Q: What does HSE06 give for an Ag$_\text{Sn}$ center in alpha-SnSe (Pnma) (1/16 substitution)?
A: The calculated largest eigenvalue gap in the neighborhood of the Fermi level is 0.901 eV and the calculated energy separation between the highest filled and lowest empty states is 0.000 eV.
Experimentally, undoped SnSe (Pnma) has a band gap of 0.9 eV (indirect).

Task: estimate the HSE06 result for BaCaZnTe$_3$ (Cmcm).
Answer: calculated largest eigenvalue gap in the neighborhood of the Fermi level 2.094 eV and calculated energy separation between the highest filled and lowest empty states 2.094 eV

Q: What does HSE06 give for MgCd$_5$STe$_5$ (P3m1)?
A: The calculated largest eigenvalue gap in the neighborhood of the Fermi level is 1.578 eV and the calculated energy separation between the highest filled and lowest empty states is 1.578 eV.

Q: What does GW (G₀W₀@r²SCAN) give for AgAlS$_2$ (P3m1)?
A: The calculated largest eigenvalue gap in the neighborhood of the Fermi level is 2.842 eV and the calculated energy separation between the highest filled and lowest empty states is 2.842 eV.
In experiments on AgAlS2 (I-42d), the band gap is 3.13 eV (single crystal, room-temperature gap).

Q: What does HISS give for a Vac$_\text{Mn}^{×}$ center in Sr$_2$MnAsO$_6$ (I4/m) (40 atoms/cell)?
A: The calculated largest eigenvalue gap in the neighborhood of the Fermi level is 1.544 eV, the calculated energy separation between the highest filled and lowest empty states is 1.544 eV, the total spin magnetic moment of the cell is 9 μ_B and the largest single-site spin moment (m$_{max}$) is 2.816 μ_B.

Task: estimate the HSEsol result for a Pt$_\text{Si}$ center in orthorhombic BeSiN$_2$ (Pna2$_1$) (1/8 substitution).
Answer: calculated largest eigenvalue gap in the neighborhood of the Fermi level 2.885 eV and calculated energy separation between the highest filled and lowest empty states 1.563 eV

Q: What does HSE06 give for Na$_2$CaSnBr$_6$ (R3)?
A: The calculated largest eigenvalue gap in the neighborhood of the Fermi level is 4.243 eV and the calculated energy separation between the highest filled and lowest empty states is 4.243 eV.

Task: estimate the HSE06 result for a Vac$_\text{O}^{×}$ center in CaRuO$_4$ (I4$_1$) (24 atoms/cell).
Answer: calculated largest eigenvalue gap in the neighborhood of the Fermi level 1.630 eV, calculated energy separation between the highest filled and lowest empty states 1.630 eV, total spin magnetic moment of the cell 0.000 μ_B and largest single-site spin moment (m$_{max}$) 1.385 μ_B

Q: What does PBEsol give for a Mg$_\text{Zn}^{×}$ center (next to 4 S) in ordered Mg$_{0.25}$Zn$_{0.75}$S$_{0.5}$Se$_{0.5}$ (R3m) (32 atoms/cell)?
A: The calculated largest eigenvalue gap in the neighborhood of the Fermi level is 1.511 eV and the calculated energy separation between the highest filled and lowest empty states is 1.511 eV.

Task: estimate the LDA result for a Vac$_\text{Se}^{×}$ center in ordered CdS$_{0.25}$Se$_{0.5}$Te$_{0.25}$ (Amm2) (32 atoms/cell).
Answer: calculated largest eigenvalue gap in the neighborhood of the Fermi level 0.589 eV and calculated energy separation between the highest filled and lowest empty states 0.589 eV

Q: What does r2SCAN give for Al$_3$N$_2$P (Cm)?
A: The calculated largest eigenvalue gap in the neighborhood of the Fermi level is 0.568 eV and the calculated energy separation between the highest filled and lowest empty states is 0.568 eV.

Q: What does PBEsol0 give for a Vac$_\text{S}^{×}$ center in Y$_2$CS (R$\bar{3}$m) (28 atoms/cell)?
A: The calculated largest eigenvalue gap in the neighborhood of the Fermi level is 0.675 eV.

Q: What does rVV10 give for P substituting for As in TeAsI (C2/m) (1 in 12)?
A: The calculated largest eigenvalue gap in the neighborhood of the Fermi level is 0.469 eV and the calculated energy separation between the highest filled and lowest empty states is 0.469 eV.

Q: What does HSE06 give for a Vac$_\text{N}^{×}$ center (next to 4 In and 2 Sc) in ordered Sc$_{0.4}$In$_{0.4}$Ga$_{0.2}$N (Immm) (30 atoms/cell)?
A: The calculated largest eigenvalue gap in the neighborhood of the Fermi level is 1.547 eV and the calculated energy separation between the highest filled and lowest empty states is 0.000 eV.

Task: estimate the r²SCAN0 result for GaPSSe$_3$ (P1).
Answer: calculated largest eigenvalue gap in the neighborhood of the Fermi level 3.568 eV and calculated energy separation between the highest filled and lowest empty states 3.568 eV

Task: estimate the MS0 result for a Se$_\text{Te}^{×}$ center (site 3 of 4) in Ge$_7$SSe$_2$Te$_4$ (Cm) (42 atoms/cell).
Answer: calculated largest eigenvalue gap in the neighborhood of the Fermi level 0.458 eV and calculated energy separation between the highest filled and lowest empty states 0.458 eV

Task: estimate the PBEsol result for BaPbF$_6$ (R$\bar{3}$m) (remark: doubtful).
Answer: calculated largest eigenvalue gap in the neighborhood of the Fermi level 4.032 eV

Q: What does HSE06 give for a La$_\text{Ba}$ center in BaScAuSe$_3$ (Cmcm) (1/6 substitution)?
A: The calculated largest eigenvalue gap in the neighborhood of the Fermi level is 1.424 eV and the calculated energy separation between the highest filled and lowest empty states is 0.000 eV.

Task: estimate the DD-RSH-CAM result for RbGaPH (P3m1).
Answer: calculated largest eigenvalue gap in the neighborhood of the Fermi level 2.937 eV and calculated energy separation between the highest filled and lowest empty states 2.937 eV

Task: estimate the PBEsol result for ordered In$_{0.125}$Al$_{0.875}$P$_{0.5}$As$_{0.5}$ (Pm).
Answer: calculated largest eigenvalue gap in the neighborhood of the Fermi level 1.512 eV and calculated energy separation between the highest filled and lowest empty states 1.512 eV

Q: What does LDA give for a Sn$_\text{Al}$ center (next to 4 As) in ordered Ga$_{0.25}$Al$_{0.75}$P$_{0.5}$As$_{0.5}$ (P$\bar{4}$m2) (1/12 substitution)?
A: The calculated largest eigenvalue gap in the neighborhood of the Fermi level is 1.076 eV and the calculated energy separation between the highest filled and lowest empty states is 0.000 eV.

Q: What does DD-RSH-CAM give for a Vac$_\text{O}^{×}$ center (site 3 of 3) in KTaO$_3$ (Cmmm) (30 atoms/cell) (remark: doubtful: the moment doesn't fit the electron count, so bands are partly filled on this k-mesh)?
A: The calculated largest eigenvalue gap in the neighborhood of the Fermi level is 3.459 eV, the calculated energy separation between the highest filled and lowest empty states is 0.000 eV, the total spin magnetic moment of the cell is 1.75 μ_B and the largest single-site spin moment (m$_{max}$) is 0.146 μ_B.
As measured, undoped KTaO3 (Pm-3m) has a band gap of 3.5 eV (powder, diffuse reflectance).

Task: estimate the PBEsol result for a H$_\text{i}^{×}$ center in KLaSiS$_4$ (P2$_1$) (28 atoms/cell).
Answer: calculated largest eigenvalue gap in the neighborhood of the Fermi level 2.609 eV and calculated energy separation between the highest filled and lowest empty states 0.000 eV

Q: What does PBEsol give for Mg6Cd9Bi2Se13 (P1) (close pair)?
A: The calculated largest eigenvalue gap in the neighborhood of the Fermi level is 0.533 eV and the calculated energy separation between the highest filled and lowest empty states is 0.533 eV.